Computed values

When Na₃RbF₄ (No. 65) is calculated with PBE, the shear modulus (VRH average) is 10.59 GPa and the Hill-averaged Young's modulus is 29.02 GPa.
We ran MACE-MPA-0 (machine-learned potential) on Sc₂InN₃ (No. 71) (remark: without LO-TO splitting) and found that its highest optical phonon frequency at Γ is 530 cm-1.
When Si2GeO6 (C2) (+1.6% biaxial strain in the (010) plane) is calculated with PBE, the strain energy Es is 2.198 meV per atom and the mean biaxial stress (tension positive) is 1.590 GPa.
When ZrCo6Ge6 (P6/mmm) is calculated with r²SCAN+rVV10, the N(E) within ~0.4 eV of EF is 0.583 states/eV per atom.
When InGa₃As₄ (No. 215) is calculated with RPBE, the bulk modulus B0 is 51 GPa.
We ran MACE-MPA-0 (machine-learned potential) on TiWAl₂Ru₂ (No. 44) and found that its formation energy per atom is -0.29 eV atom⁻¹.
We ran r2SCAN on LaPt3B (P6/mmm) (-1.6% biaxial strain in the (0001) plane) and found that its volume per atom is 17.4 A^3/atom.
When WMo₃N₄ (No. 164) ([1-100] axis strained uniaxially by +1%) is calculated with LDA, the calculated band gap is 0.00 eV.
When Cd2HgSSe2 (I-4m2) is calculated with SevenNet-l3i5 (machine-learned potential), the single-crystal elastic constant C44 is 20.04 GPa, the Poisson's ratio νH in the Hill approximation is 0.364, the speed of sound (longitudinal, polycrystalline) is 3.352 km/s, the aggregate shear-wave velocity VS is 1.552 km/s and the Debye temperature ΘD from the average sound velocity is 169.4 K.
We ran LDA on Mo₂SSe₃ (No. 44) (biaxially strained by -1% in the (010) plane) and found that its volume per atom is 18.7 A^3/atom.
When ZrCuPb₂ (No. 129) is calculated with EAM (force field) (remark: doubtful: it relaxed to a cell whose proportions differ from the given one's by over 8%), the volume per atom is 24.8 A^3/atom.
When HfSiGe2 (R3m) is calculated with LAK, the calculated minimum vertical band gap is 0.675 eV.
We ran r2SCAN on TiMo2SiC4 (P3m1) (P3m1 order with 30% unlike pairs) and found that its formation energy per atom is 0.11 eV atom⁻¹.
In experiments on YVO3 (Pnma), the volume is 11.14 Å³/atom (diffraction). We ran PET-OMat-S (machine-learned potential) on orthorhombic YVO₃ and found that its volume per atom is 11.7 A^3/atom.
As measured, BaTiO3 (Pm-3m) has a band gap of 3.41 eV (thermal gap from high-temperature equilibrium conductivity (above 600 C), conductivity minimum vs PO2). We ran LDA on cubic BaTiO₃ (No. 221) and found that its calculated band gap is 1.77 eV.
We ran rev-vdW-DF2 on WMoTe₄ (No. 187) and found that its a-axis lattice constant is 3.549 angstrom, its lattice constant c is 14.11 angstrom, its ρ_calc is 8.524 g/cm3, its mean nearest-neighbour distance is 2.741 angstrom, its minimum first-shell coordination distance d_min of W is 2.744 angstrom and its maximum first-shell bond length around tungsten is 2.744 angstrom.
We ran PBE+D3(BJ) on Al₂AsSb (No. 160) (biaxially strained by -1.5% in the (0001) plane) and found that its calculated minimum vertical band gap is 0.555 eV.
We ran PBEsol on Pd2Ni2GeSi3 (Pm) (-0.75% biaxial strain in the (001) plane) and found that its calculated band gap is 0.00 eV.
We ran MACE-MPA-0 (machine-learned potential) on Au₂PdNiSi₄ (No. 6) and found that its volume per atom is 15.1 A^3/atom.
When GeSn2C3 (P3m1) (at 2 GPa) is calculated with rev-vdW-DF2, the volume change is -2.605 %.
When a freestanding sheet of GaS is calculated with revPBE+D3(BJ), the ionization potential is 6.25 eV.
We ran r2SCAN on Hf₂VC₃ (No. 139) (remark: doubtful: it includes the strain energy of another functional's geometry) and found that its formation energy per atom is -0.84 eV atom⁻¹.
In experiments on MgF2 (P42/mnm), the volume is 10.88 Å³/atom (diffraction). We ran r2SCAN on rutile MgF2 (P42/mnm) and found that its volume per atom is 10.7 A^3/atom.
When LiMnNbO₄ (No. 74) is calculated with LDA (remark: not the ground state), the ρ_calc is 4.824 g/cm3, the mean nearest-neighbour distance is 1.950 angstrom, the a-axis lattice constant is 5.698 angstrom, the lattice parameter b is 6.029 angstrom, the lattice constant c is 8.769 angstrom and the Mn-site bond length averaged over the 6 nearest neighbours is 2.054 angstrom.